| Formula | Symmetry | System | experimental value | Method | Remark | Result |
|---|---|---|---|---|---|---|
| CsCaN3O6 | R3 | neutral interstitial Xe, cell size N_atoms = 44 | - | r²SCAN | - | calculated largest energy gap near the Fermi level 2.610 eV; calculated highest occupied to lowest unoccupied eigenvalue gap 2.610 eV |
| Gd3InO6 | R-3 | Zn on the In site (site 2 of 2), 1-in-4 replacement | - | N12 | - | calculated largest energy gap near the Fermi level 2.307 eV; calculated highest occupied to lowest unoccupied eigenvalue gap 0.000 eV |
| Ba3SnS4 | Pmm2 | neutral antisite S on the Sn sublattice, cell size N_atoms = 32 | - | HSE | - | calculated largest energy gap near the Fermi level 2.279 eV; calculated highest occupied to lowest unoccupied eigenvalue gap 2.279 eV |
| ordered Hg0.5Zn0.5Te | Pmn2_1 | Bi on the Te site (next to 3 Hg and 1 Zn), 1-in-16 replacement | - | HSE | - | calculated largest energy gap near the Fermi level 0.541 eV; calculated highest occupied to lowest unoccupied eigenvalue gap 0.000 eV |
| ScInAlN3 | P3m1 | - | - | HSE | - | calculated largest energy gap near the Fermi level 2.054 eV; calculated highest occupied to lowest unoccupied eigenvalue gap 2.054 eV |
| reidite (ZrSiO4) | I41/a | Cu substituting for Si, 1 in 4 | undoped ZrSiO4 (I41/amd): band gap = 7.1 eV (estimate from synchrotron-excited luminescence spectra) | HSE | - | calculated largest energy gap near the Fermi level 4.165 eV; calculated highest occupied to lowest unoccupied eigenvalue gap 1.288 eV; total magnetic moment per cell 1 μ_B; largest on-site spin moment 0.285 μ_B |
| rhombohedral Ba2BiTaO6 | - | Ga on the Bi site, 1-in-4 replacement | Ba2BiTaO6 (R-3): band gap = 3.2 eV (film, 40 nm, optical absorption) | DD-RSH-CAM | - | calculated largest energy gap near the Fermi level 4.304 eV; calculated highest occupied to lowest unoccupied eigenvalue gap 4.304 eV |
| cesium octafluororhenate(VII) | P4/nmm | K on the Cs site, 1-in-4 replacement | - | HSE | - | calculated largest energy gap near the Fermi level 3.813 eV; calculated highest occupied to lowest unoccupied eigenvalue gap 3.813 eV |
| Ba5Nb4O15 | P-3m1 | Au on the Nb site (6-fold site), 1-in-4 replacement | undoped Ba5Nb4O15 (P-3m1): band gap = 3.8 eV | GGA-PBEsol | - | calculated largest energy gap near the Fermi level 1.589 eV; calculated highest occupied to lowest unoccupied eigenvalue gap 1.589 eV |
| ordered GaP0.125As0.875 | I-42m | In on the Ga site (next to 3 As and 1 P), 1-in-16 replacement | - | DD-r2SCANH+SOC | - | calculated largest energy gap near the Fermi level 1.337 eV; calculated highest occupied to lowest unoccupied eigenvalue gap 1.337 eV |
| Si4CGe3 | Pmm2 | N on the C site, 1-in-4 replacement | - | HSE | - | calculated largest energy gap near the Fermi level 0.543 eV; calculated highest occupied to lowest unoccupied eigenvalue gap 0.000 eV |
| BiSbTe2Se | - | neutral antisite Te on the Se sublattice (next to 3 Sb) in a sheet, cell size N_atoms = 20 | - | r²SCAN | - | calculated largest energy gap near the Fermi level 0.924 eV; calculated highest occupied to lowest unoccupied eigenvalue gap 0.924 eV |
| SrClBr | Pm | neutral Sr vacancy (next to 4 Br and 3 Cl), 24-atom cell | - | WC | - | calculated largest energy gap near the Fermi level 2.871 eV; calculated highest occupied to lowest unoccupied eigenvalue gap 1.712 eV |
| chalcopyrite copper aluminium ditelluride | - | Fe on the Cu site, 1-in-8 replacement | undoped CuAlTe2 (I-42d): band gap = 2.06 eV | evGW@r2SCAN | doubtful | calculated largest energy gap near the Fermi level 1.239 eV |
| rutile germanium(IV) oxide | P4_2/mnm | - | band gap = 4.6 eV (rutile, single crystal, spectroscopic ellipsometry) | r2SCAN0 | - | calculated largest energy gap near the Fermi level 4.984 eV; calculated highest occupied to lowest unoccupied eigenvalue gap 4.984 eV |
| SrLa2O4 | Fd-3m | - | - | HSE | - | calculated largest energy gap near the Fermi level 5.158 eV; calculated highest occupied to lowest unoccupied eigenvalue gap 5.158 eV |
| ordered InSe0.75S0.25 | R3m | - | - | r2SCAN+rVV10 | - | calculated largest energy gap near the Fermi level 0.880 eV; calculated highest occupied to lowest unoccupied eigenvalue gap 0.880 eV |
| Na2LiCoH6 | P-3m1 | neutral Li-on-Co antisite, 60-atom cell | - | HSE | - | calculated largest energy gap near the Fermi level 2.303 eV; calculated highest occupied to lowest unoccupied eigenvalue gap 1.613 eV; total magnetic moment per cell 2 μ_B; largest on-site spin moment 0.232 μ_B |
| HgZn2SeTe2 | Pm | neutral Zn vacancy (site 1 of 4), 24-atom cell | - | HSE | - | calculated largest energy gap near the Fermi level 1.176 eV; calculated highest occupied to lowest unoccupied eigenvalue gap 0.000 eV |
| Rb2ZnP2Se6 | P-1 | Sb on the Se site (site 5 of 6), 1-in-24 replacement | - | HISS | doubtful | calculated largest energy gap near the Fermi level 1.662 eV |
| Pb3SnTe4 | R-3m | Se on the Te site (next to 3 Pb and 3 Sn), 1-in-16 replacement | - | evGW0@r2SCAN | doubtful: the cells may differ in a second way, such as a distortion that only some of them made, so their differences needn't come from the stated change | calculated largest energy gap near the Fermi level 0.696 eV; calculated highest occupied to lowest unoccupied eigenvalue gap 0.696 eV |
| LaCuS2 | P21/c | Se substituting for S (3-fold site), 1 in 16 | - | GGA-PBEsol | - | calculated largest energy gap near the Fermi level 1.129 eV; calculated highest occupied to lowest unoccupied eigenvalue gap 1.129 eV |
| ordered Mg0.125Cd0.375Zn0.5O | Pm | - | - | RS-DDH+SOC | - | calculated largest energy gap near the Fermi level 2.274 eV; calculated highest occupied to lowest unoccupied eigenvalue gap 2.274 eV |
| In2GeSiO7 | Cm | Ti substituting for In, 1 in 6 | - | DD-r2SCANH | - | calculated largest energy gap near the Fermi level 3.153 eV; calculated highest occupied to lowest unoccupied eigenvalue gap 2.905 eV; total magnetic moment per cell 1 μ_B; largest on-site spin moment 0.742 μ_B |
| barium cadmium diphosphate | P-1 | - | - | DD-RSH-CAM | - | calculated largest energy gap near the Fermi level 8.166 eV; calculated highest occupied to lowest unoccupied eigenvalue gap 8.166 eV |
| Ga5AlP3As3 | P3m1 | - | - | DSH | - | calculated largest energy gap near the Fermi level 1.880 eV; calculated highest occupied to lowest unoccupied eigenvalue gap 1.880 eV |
| ordered PbHf0.75Ti0.25O3 | Pm | Sb on the Pb site (site 3 of 3), 1-in-8 replacement | - | r²SCAN | - | calculated largest energy gap near the Fermi level 2.985 eV; calculated highest occupied to lowest unoccupied eigenvalue gap 0.197 eV |
| NaTl2AlF6 | Fm-3m | Zn substituting for Tl, 1 in 8 | - | HSE | - | calculated largest energy gap near the Fermi level 2.741 eV; calculated highest occupied to lowest unoccupied eigenvalue gap 1.899 eV; total magnetic moment per cell 1 μ_B; largest on-site spin moment 0.338 μ_B |
| sillimanite (Al2SiO5) | Pnma | Pt substituting for Al (6-fold site), 1 in 8 | undoped Al2SiO5 (Pnma): band gap = 9.1 eV (single crystal, XPS valence edge plus core-level electron energy loss onset) | B3PW91 | - | calculated largest energy gap near the Fermi level 2.902 eV; calculated highest occupied to lowest unoccupied eigenvalue gap 2.902 eV; total magnetic moment per cell 1 μ_B; largest on-site spin moment 0.681 μ_B |
| cubic spinel zinc gallium oxide | - | - | - | DSH | - | calculated largest energy gap near the Fermi level 5.780 eV; calculated highest occupied to lowest unoccupied eigenvalue gap 5.780 eV |
| BaTiO3 | Pm | - | BaTiO3 (P4mm): band gap = 3.3 eV (n-type) | PBE0 | - | calculated largest energy gap near the Fermi level 3.976 eV; calculated highest occupied to lowest unoccupied eigenvalue gap 3.976 eV |
| ordered YSc1.5In0.5N3 | Pmm2 | neutral Y vacancy (site 1 of 2), cell size N_atoms = 24 | - | SCAN0 | doubtful: the moment doesn't fit the electron count, so bands are partly filled on this k-mesh | calculated largest energy gap near the Fermi level 0.743 eV; calculated highest occupied to lowest unoccupied eigenvalue gap 0.000 eV; total magnetic moment per cell 2.5 μ_B; largest on-site spin moment 0.488 μ_B |